First-principles data

In2TeSe (space group Cm) was studied in rVV10 (remark: doubtful: it relaxed to a cell whose proportions differ from the given one's by over 8%; without LO-TO splitting), where its top zone-centre optical mode equals 187 cm-1. Within r2SCAN meta-GGA, MgHg₃ZnTe₅ (space group R3m) (at a pressure of 1.5 GPa) (remark: without LO-TO splitting) is found to have a top zone-centre optical mode of 278 cm-1. Within r2SCAN meta-GGA, HfNi₃ (space group Pm3̄m) (remark: without LO-TO splitting) is found to have a top zone-centre optical mode of 243 cm-1. Within DFT (PBEsol), M'-YTaO4 (space group P2/c) (-1.5% biaxial strain in the (010) plane, other dimensions held) (remark: without LO-TO splitting) is found to have a top zone-centre optical mode of 820 cm-1. In the lab, unstrained YTaO4 (M' (modified monoclinic), P2/c) shows a highest zone-centre phonon of 818 cm⁻¹ (powder, Raman-active modes only, Raman spectroscopy). Within DFT (PBEsol), Na₃Hg₂In₃Te₈ (space group P4̄) (at a pressure of 1.5 GPa) (remark: without LO-TO splitting) is found to have a top zone-centre optical mode of 201 cm-1. Within r2SCAN meta-GGA, AlN (space group R3m) (remark: without LO-TO splitting) is found to have a top zone-centre optical mode of 873 cm-1. Experimentally, AlN (F-43m) has a highest zone-centre phonon of 646 cm⁻¹ (film, infrared spectroscopic ellipsometry). Within DFT (PBEsol), La₃Tl₃S₃TeSe₂ (space group Cm) (under +5.4% shear between [100] and [010]) (remark: without LO-TO splitting) is found to have a top zone-centre optical mode of 226 cm-1. Within HSE06 hybrid DFT, Nb2Zn (space group P4/nmm) (remark: without LO-TO splitting) is found to have a top zone-centre optical mode of 219 cm-1. Cd₂ZnSSe₂ (space group Imm2) was studied in MACE-MPA-0 (machine-learned potential) (remark: without LO-TO splitting), where its top zone-centre optical mode equals 249 cm-1. Within MACE-MPA-0 (machine-learned potential), In3Ga2P4Sb (space group Cm) (remark: without LO-TO splitting) is found to have a top zone-centre optical mode of 335 cm-1. Within DFT (PBEsol), BaMgOS (space group P6₃mc) (remark: without LO-TO splitting) is found to have a top zone-centre optical mode of 634 cm-1. Within EAM (force field), CoMo₃ (space group Immm) (ε_[001] = +0.5%, uniaxial) (remark: without LO-TO splitting) is found to have a top zone-centre optical mode of 267 cm-1. Within HSE06 hybrid DFT, YRe₂Ga₂C (space group P4/mmm) (at the lattice parameters of YMn₂Ga₂C) (remark: without LO-TO splitting) is found to have a top zone-centre optical mode of 634 cm-1. barium hexafluoroplatinate(IV) (BaPtF₆) (space group R3̄m) was studied in DFT (PBEsol) (remark: without LO-TO splitting), where its top zone-centre optical mode equals 595 cm-1. MoTi₃C₂Si₂ (space group Pmm2) was studied in SevenNet-l3i5 (machine-learned potential) (remark: without LO-TO splitting), where its top zone-centre optical mode equals 719 cm-1. Within PET-OMat-S (machine-learned potential), La₂RhGa (space group P4/mmm) (remark: without LO-TO splitting) is found to have a top zone-centre optical mode of 117 cm-1. Within r2SCAN meta-GGA, Cd₅S₂Se₃ (space group R3̄m) (remark: without LO-TO splitting) is found to have a top zone-centre optical mode of 262 cm-1. Within r2SCAN meta-GGA, NbRh (space group P4/mmm) (under +3.6% shear between [100] and [001]) (remark: without LO-TO splitting) is found to have a top zone-centre optical mode of 222 cm-1. HfNbSe₃Te (space group P3m1) was studied in r2SCAN+rVV10 (remark: without LO-TO splitting), where its top zone-centre optical mode equals 283 cm-1. Within GFN1-xTB (tight binding), Sn₃Ge₄C (space group P3m1) (at a pressure of 1.5 GPa) (remark: without LO-TO splitting) is found to have a top zone-centre optical mode of 676 cm-1. Within SevenNet-l3i5 (machine-learned potential), Ti₂CuAg₃ (space group P6̄m2) ((112̄0) in-plane biaxial strain of -0.75%) (remark: without LO-TO splitting) is found to have a top zone-centre optical mode of 212 cm-1. SnGeS₄ (space group I4̄) was studied in PET-OMAD-S (machine-learned potential) (remark: without LO-TO splitting), where its top zone-centre optical mode equals 383 cm-1. PtAgZn2 (space group Fm-3m) was studied in N12 (remark: without LO-TO splitting), where its top zone-centre optical mode equals 169 cm-1. Ti₂RhN (space group R3̄m) was studied in r2SCAN meta-GGA (remark: without LO-TO splitting), where its top zone-centre optical mode equals 579 cm-1. Within r2SCAN meta-GGA, GeSi₂C₂Sn (space group P3m1) (remark: without LO-TO splitting) is found to have a top zone-centre optical mode of 752 cm-1. HfSi₄C₅ (space group P3m1) was studied in r2SCAN+D3(BJ) (remark: without LO-TO splitting), where its top zone-centre optical mode equals 917 cm-1. cobalt digermanide (CoGe₂) (space group Cmce) (+3% biaxial strain in (100), no Poisson relaxation) was studied in r2SCAN meta-GGA (remark: without LO-TO splitting), where its top zone-centre optical mode equals 264 cm-1. Within r2SCAN meta-GGA, Ti2Cu3 (space group C2/m) (remark: without LO-TO splitting) is found to have a top zone-centre optical mode of 300 cm-1. Y₂CoPtB (space group P4/mmm) was studied in DFT (PBEsol) (remark: without LO-TO splitting), where its top zone-centre optical mode equals 782 cm-1. Within PET-OMat-S (machine-learned potential), WRuNi₂ (space group I4̄m2) (remark: without LO-TO splitting) is found to have a top zone-centre optical mode of 236 cm-1. CsTlTiF₆ (space group P312) (at the lattice parameters of CsTlZrF₆) was studied in r2SCAN meta-GGA (remark: without LO-TO splitting), where its top zone-centre optical mode equals 577 cm-1. RuGe₂ (space group C2/m) (at a pressure of 15 GPa) was studied in DFT (PBEsol) (remark: without LO-TO splitting), where its top zone-centre optical mode equals 377 cm-1.